Formula; Symmetry; System; measured; Functional; Remark; Result
CuAlTe2; P3m1, No. 156; +1% isotropic strain within the (0001) plane; -; GGA-PBEsol; -; perpendicular strain ε⊥ along the (0001) normal -0.558 %
w-BN; -; -; "Knoop hardness 3400 kgf/mm² (wurtzite), longitudinal speed of sound 16000 m/s (wurtzite, orientational average, inelastic X-ray scattering), transverse speed of sound 11450 m/s (wurtzite, orientational average, inelastic X-ray scattering), Debye temperature 1400 K (wurtzite, 300 K); BN (cubic, F-43m): Poisson's ratio 0.12"; GFN1-xTB (tight binding); -; "elastic modulus C44 308.7 GPa; νH 0.145; empirical Vickers hardness estimate 54.53 GPa; isotropic aggregate VP 15.79 km s⁻¹; S-wave velocity of the polycrystalline material 10.18 km s⁻¹; Debye temperature (elastic) 1840 K"
Hf2W5N7; C2/m; -; -; GGA-PBE; -; average DOS within approximately ±0.4 eV of the Fermi level 0.304 states/eV per atom
anatase TiO2; I4_1/amd, No. 141; +1.6% isotropic strain within the (100) plane; unstrained TiO2 (anatase, I41/amd): smallest direct gap 3.98 eV (experiment quoted from earlier work); mBJ; -; calculated minimum direct band gap 3.462 eV
Pb3Ta2O8; C2, No. 5; -; -; r²SCAN; -; atomic volume 15.3 Å^3/atom
Ga4NPAs2; Pmm2, No. 25; -; -; PBE+D3(BJ); -; enthalpy of formation 0.27 eV/atom
rock-salt TiN; Fm-3m, No. 225; +1.5% strain applied along the [111] axis; -; MEAM (force field); -; "strain energy 2.588 meV atom⁻¹; uniaxial tensile stress (negative in compression) 5.860 GPa"
InGaAsP; Cm; -; -; GGA-PBEsol; -; ⟨d⟩ from the P site to its 4 NNs 2.466 angstrom
Sn2ZrTiO6; P4/mmm; -; -; GGA-PBEsol; -; "length of lattice vector a 4.040 angstrom; c-axis length 7.992 angstrom; D_calc 6.016 g/cm³; mean nearest-neighbour (NN) spacing 2.129 angstrom; min. Ti–1NN distance 1.894 angstrom; longest Ti–neighbour distance in the first coordination sphere 2.020 angstrom"
ordered Al0.5Ga0.5N; P3m1, No. 156; -; -; MS2; -; calculated minimum direct band gap 2.868 eV
NiSnP2O8; Pmc21; -; -; PBE+U; -; atomic volume 12.1 Å^3/atom
ordered In0.4Ga0.6N; R3m, No. 160; -; -; DFT-LDA; -; enthalpy of formation -0.49 eV/atom
GeSb2Te4; -; free-standing 2D crystal, uniaxial strain of -0.5% in the sheet plane, transverse to the shortest primitive vector; -; HSE06@PBE; -; calculated minimum direct band gap 0.821 eV
LiCaMg2; P4/mmm, No. 123; +3.6% isotropic strain within the (001) plane; -; GGA-PBE; -; atomic volume 26.9 Å^3/atom
CdCl2; -; sheet, +3% uniaxial strain in its plane, at right angles to a shortest lattice vector, other dimensions held; -; SevenNet-0+D3(BJ) (machine-learned potential); -; "strain energy 3.265 meV atom⁻¹; uniaxial membrane stress (negative in compression) 0.783 N/m"
GaS; -; free-standing 2D crystal, under an in-plane biaxial strain of +2.4%; -; r2SCAN+D4; -; "strain energy 10.31 meV atom⁻¹; average in-plane stress (tensile positive) 2.478 N/m"
SrSe; Fm-3m, No. 225; +2.4% [001]/[110] shear strain; unstrained SrSe (Fm-3m): static permittivity 8.5; DFT-LDA; -; static εr 11.3
ZrN; Fm-3m, No. 225; using the TiN cell parameters; unstrained ZrN (cubic rocksalt, Fm-3m): bulk modulus 249 GPa; PET-OMAD-S (machine-learned potential); -; B0 655 GPa
Ge5STe4; Cm; +2.4% biaxial strain in the (001) plane; -; DFT-LDA; doubtful: the gap is so narrow that the bands may be inverted; hole effective mass (harmonic mean over directions) 0.309 m₀
Hf2ZrS6; R-3, No. 148; +1% isotropic strain within the (0001) plane; -; vdW-DF-cx; -; atomic volume 21.8 Å^3/atom
BaAl2SnO6; R32, No. 155; under 7.5 GPa pressure; -; GGA-PBE; -; calculated minimum direct band gap 0.382 eV
FePtNi2; R-3m, No. 166; -; -; EAM (force field); -; softest optical mode frequency at q = 0 (negative if unstable) 65.25 1/cm
SrZnVO4; I4mm, No. 107; -; -; GGA-PBE; -; enthalpy of formation -2.06 eV/atom
TiPtPd2Si4; Pm; -3% uniaxial strain along [010]; -; GGA-PBE; -; average DOS within approximately ±0.2 eV of the Fermi level 0.572 states/eV per atom